{"formula": "Sr2TiSnO6", "sg": "#225", "xc": "r2SCANh", "magnetization M [μ_B/atom]": 0.00}
{"formula": "Li2ZnB2O5", "sg": "#1", "xc": "DFT-HSE06", "computed direct band gap [eV]": 6.22, "crystallographic density Dx [g/cc]": 2.95}
{"formula": "demicheleite-(I) (BiSI)", "sg": "Pnma", "xc": "r2SCAN+rVV10, under hydrostatic pressure", "bulk modulus K under hydrostatic loading [GPa]": 21}
{"formula": "La9P", "sg": "P-31m", "case": "no spin", "xc": "DFT-r2SCAN", "ΔHf [eV atom⁻¹]": -0.24}
{"formula": "Ni3Se2S", "sg": "Cmcm", "xc": "DFT-r2SCAN", "maximum on-site magnetic moment [Bohr magnetons]": 1.16, "volume magnetization μ0M [T]": 0.00}
{"formula": "AgPbBiTe3", "sg": "#44", "xc": "r2SCAN+rVV10", "magnetization M [μ_B/atom]": 0.00}
{"formula": "K2AgCuF6", "sg": "P21/c", "xc": "DFT-r2SCAN", "crystallographic density Dx [g/cc]": 4.15, "energy above the lowest-energy combination of other phases [meV atom⁻¹]": -23, "E_coh per atom [eV atom⁻¹]": 3.62}
{"formula": "Cs2HgF4", "sg": "#139", "xc": "DFT-HSE06", "volume [Å3/atom]": 22.9}
{"formula": "CaEu2Cl2F4", "sg": "#139", "xc": "DFT-r2SCAN", "ΔHf [eV atom⁻¹]": -3.74}
{"formula": "LaMg2Ag", "sg": "#216", "xc": "DFT-r2SCAN", "magnetization M [μ_B/atom]": 0.00}
{"formula": "Cu2ZnGeS4", "sg": "#112", "xc": "DFT-r2SCAN", "volume [Å3/atom]": 18.5}
{"formula": "Cu4Zn3", "sg": "#166", "xc": "DFT-r2SCAN", "ΔHf [eV atom⁻¹]": -0.09}
{"formula": "Ti2H", "sg": "Pn-3m", "xc": "DFT-r2SCAN", "crystallographic density Dx [g/cc]": 4.26, "energy above the lowest-energy combination of other phases [meV atom⁻¹]": 45, "E_coh per atom [eV atom⁻¹]": 4.14, "total density of states (TDOS) at EF [per eV per atom]": 0.72}
{"formula": "Na3CuC4", "sg": "#119", "xc": "DFT-r2SCAN", "ε∞ (r2SCAN)": 3.22}
{"formula": "MnNiSi", "sg": "#216", "xc": "DFT-PBE", "ΔHf [eV atom⁻¹]": -0.23}
{"formula": "ScHCl2", "sg": "#194", "xc": "DD-RSH-CAM", "computed E_gap [eV]": 5.29}
{"formula": "MgCr2SiO6", "sg": "P-1", "xc": "r2SCAN+U", "volume [Å3/atom]": 9.9}
{"formula": "VWN2", "sg": "#160", "xc": "DFT-r2SCAN", "crystallographic density Dx [g/cc]": 11.18, "E_coh per atom [eV atom⁻¹]": 6.40, "total density of states (TDOS) at EF [per eV per atom]": 0.127}
{"formula": "Ba2LuVO6", "sg": "Fm-3m", "xc": "r2SCAN+rVV10", "crystallographic density Dx [g/cc]": 7.30, "energy above the lowest-energy combination of other phases [meV atom⁻¹]": 63, "E_coh per atom [eV atom⁻¹]": 6.40}
{"formula": "Rb2CuTaS4", "sg": "#5", "xc": "DD-r2SCANH with spin-orbit coupling", "difference between the lowest direct and fundamental band gaps (E_dir − Eg) in DD-r2SCANH [eV]": 0.21}
{"formula": "pyrochlore Lu2V2O7", "sg": "Fd-3m", "measured": "ordered moment 0.95 μB (powder, for V, 5 K, SQUID saturation moment per V), saturation moment per atom 0.169 μB (pyrochlore, 4.2 K)", "xc": "r2SCAN+U", "maximum on-site magnetic moment [Bohr magnetons]": 0.84, "volume magnetization μ0M [T]": 0.19}
{"formula": "Cs2HgSn", "sg": "#63", "xc": "r2SCAN with spin-orbit coupling", "r2SCAN+SOC band gap [eV]": 0.48}
{"formula": "Cs2MnP2", "sg": "#72", "xc": "DFT-r2SCAN", "volume [Å3/atom]": 33.9}
{"formula": "Ca(HSO4)2·H2O", "sg": "#5", "xc": "r2SCAN+rVV10", "crystallographic density Dx [g/cc]": 2.45, "E_coh per atom [eV atom⁻¹]": 4.37}